Formula & Symmetry & Case & Method & Remark & Result & experimental value \\
\hline
Ge5C & #156 & - & DFT-LDA & without LO-TO splitting & maximum zone-center phonon frequency (no LO-TO splitting) 645 cm⁻¹ & - \\
Al5P2As2Sb & #44 & - & HSE06 hybrid DFT & - & calculated direct gap Eg,dir 1.726 eV & - \\
Ba2CuAu & P63/mmc & -1.5% uniaxial strain along [1-100] & DFT-LDA & - & calculated bandgap 0.00 eV & - \\
BaPt2Cd2 & #139 & 3 GPa & HSE06 hybrid DFT & - & calculated bandgap 0.00 eV & - \\
In5AlP3As3 & #156 & - & r2SCAN meta-GGA & - & lowest optical phonon frequency at Γ (imaginary shown as negative) 32.87 cm⁻¹; average κL at 300 K 23.55 W m-1 K-1; lattice thermal conductivity perpendicular to the c axis at 300 K 26.60 W m-1 K-1; mean phonon thermal conductivity κph at 300 K, excluding phonon-isotope scattering 23.62 W m-1 K-1 & - \\
LaAuAs & #156 & - & RPA@r2SCAN & doubtful: it includes the strain energy of another functional's geometry & formation energy from the elements -1.00 eV atom⁻¹ & - \\
Sr2Ag2CoO2S2 & #139 & - & r2SCAN meta-GGA & - & lowest optical phonon frequency at Γ (imaginary shown as negative) 30.14 cm⁻¹ & - \\
cubic barium disilicide & - & (111) plane strained biaxially by -2% & HSE06 hybrid DFT & - & a-axis length 6.647 Å; theoretical density 4.379 g/cm^3; ⟨dNN⟩ 2.708 Å; min. Si–1NN distance 2.403 Å; distance from Si to its farthest first-shell neighbor 2.440 Å; ε⊥ (normal to the (111) plane) 0.849 % & unstrained BaSi2 (cubic SrSi2 type, P4332): a = 6.715 Å (metastable phase); unstrained BaSi2 (orthorhombic BaSi2 type, Pnma): density = 3.68 g/cm³ \\
HfZr3Zn2 & P4mm & on the lattice of HfZr3Cu2 & HSE06 hybrid DFT & - & density of electronic states g(E) within roughly 0.2 eV on either side of the Fermi level 0.633 states/eV per atom & - \\
NbRuSi & #187 & (10-10) plane strained biaxially by +2% & HSE06 hybrid DFT & without LO-TO splitting & maximum zone-center phonon frequency (no LO-TO splitting) 376 cm⁻¹ & - \\
WMo4C5 & P-6m2 & - & DFT (PBEsol) & - & average volume per atom 10.2 Å^3/atom & - \\
ordered Mg0.25Zn0.75Te & #115 & - & HSE06 hybrid DFT & - & calculated bandgap 2.39 eV & Mg0.25Zn0.75Te (alloy, F-43m): band gap = 2.4 eV (UV-vis-NIR transmittance) \\
SrYZn2Si2 & #164 & - & MACE-MPA-0 (machine-learned potential) & - & bulk modulus K 64 GPa & - \\
Ba2MgTe2I2 & #139 & - & DD-RSH-CAM+SOC & - & calculated direct gap Eg,dir 2.406 eV & - \\
GeSc4STe6 & P-3m1 & - & r2SCAN+rVV10 & doubtful: the gap is so narrow that the bands may be inverted & mh* (harmonic average over directions) 0.378 m0 & - \\
Cs2LiInF6 & #164 & +0.75% shear, axes [11-20] and [0001] & HSE06 hybrid DFT & - & calculated direct gap Eg,dir 7.726 eV; E_strained − E_unstrained 0.011 meV atom⁻¹; τ 0.024 GPa & - \\
ordered Ti0.2Zr0.8 & #87 & - & r2SCAN meta-GGA & - & theoretical density 6.204 g/cm^3; ⟨dNN⟩ 3.094 Å; a-axis length 7.081 Å; c-axis lattice parameter 4.407 Å; mean Ti-site bond distance (CN = 12) 3.133 Å & - \\
V2Sn & I4/mmm & at 3 GPa & DFT-LDA & without LO-TO splitting & maximum zone-center phonon frequency (no LO-TO splitting) 299 cm⁻¹ & - \\
Ba2PtO4 & #65 & - & r2SCAN meta-GGA & - & calculated direct gap Eg,dir 0.765 eV & - \\
CsLaS2 & #160 & - & PET-MAD-S 1.6+D3(BJ) (machine-learned potential) & - & average volume per atom 32.1 Å^3/atom & - \\
Zr3SnO & Pm-3m & - & HISS & - & calculated bandgap 0.00 eV & - \\
Sr4SbCl5 & #71 & fixed Ba4SbCl5 cell & DFT (PBEsol) & - & lowest optical phonon frequency at Γ (imaginary shown as negative) -55.52 cm⁻¹; average ε∞ 3.671; directionally averaged long-wavelength refractive index 1.916 & - \\
Co2HfGa & P4/mmm & +3% biaxial strain in the (001) plane & DFT (PBEsol) & - & average volume per atom 13.4 Å^3/atom & - \\
VMnAl2 & #216 & uniaxially strained by -1% along [110] & HLE17 & doubtful: the gap is so narrow that the bands may be crossed or inverted & calculated direct gap Eg,dir 0.343 eV & - \\